Crystal & Space group & Case & Functional & Result & measured \\
\hline
CuCo$_5$ & No. 10 & (010) plane strained biaxially by +1.5% & PBEsol & lattice constant a 4.342 Å; lattice constant b 2.428 Å; lattice constant c 6.111 Å; density 9.234 g/cm³; mean distance to the nearest neighbour 2.428 Å; shortest distance from Co to its first shell of neighbours 2.428 Å & - \\
CuMo & No. 51 & - & r2SCAN & lattice constant a 4.361 Å; lattice constant b 2.626 Å; lattice constant c 4.753 Å; density 9.732 g/cm³; mean distance to the nearest neighbour 2.600 Å; shortest distance from Mo to another atom 2.626 Å & - \\
Sn$_3$Ge$_2$Si & No. 156 & - & r2SCAN & lattice constant a 4.298 Å; lattice constant c 21.29 Å; density 5.164 g/cm³; mean distance to the nearest neighbour 2.595 Å; shortest distance from Ge to its first shell of neighbours 2.402 Å; longest distance from Ge to its first shell of neighbours 2.667 Å & - \\
Sn$_2$Ni$_2$NbY & No. 160 & - & r2SCAN & lattice constant a 4.323 Å; lattice constant c 21.67 Å; density 7.623 g/cm³; mean distance to the nearest neighbour 2.552 Å & - \\
AlMn$_2$B$_2$ MAB phase & No. 65 & - & PBEsol & lattice constant a 2.870 Å; lattice constant b 11.00 Å; lattice constant c 2.798 Å; density 5.960 g/cm³; mean distance to the nearest neighbour 1.991 Å; shortest distance from Al to its first shell of neighbours 2.261 Å & a = 2.919, b = 11.06, c = 2.901 Å (orthorhombic Fe2AlB2-type MAB phase, ceramic, XRD Rietveld refinement, on the paper's own axes) \\
C$_8$H$_9$NSe & No. 2 & - & rVV10 & lattice constant a 6.036 Å; lattice constant b 7.887 Å; lattice constant c 8.642 Å; density 1.682 g/cm³; mean distance to the nearest neighbour 1.159 Å; shortest distance from N to its first shell of neighbours 1.041 Å & - \\
Ni$_5$Au$_3$ & No. 119 & spin polarization neglected & r2SCAN & lattice constant a 3.703 Å; lattice constant c 15.28 Å; density 14.02 g/cm³; mean distance to the nearest neighbour 2.580 Å & - \\
InTe$_2$ & No. 164 & - & r2SCAN & lattice constant a 4.346 Å; lattice constant c 5.622 Å; density 6.681 g/cm³; mean distance to the nearest neighbour 2.999 Å; shortest distance from Te to its first shell of neighbours 2.999 Å; longest distance from Te to its first shell of neighbours 3.430 Å & - \\